DFT results

Na2GeO3 [Cmc21]; r2SCANh; volume: 13.6 Å^3/atom; vs lab value: volume = 13.78 Å³/atom (diffraction)
GdNb5Os4 [P4/m]; r2SCAN; volume: 17.1 Å^3/atom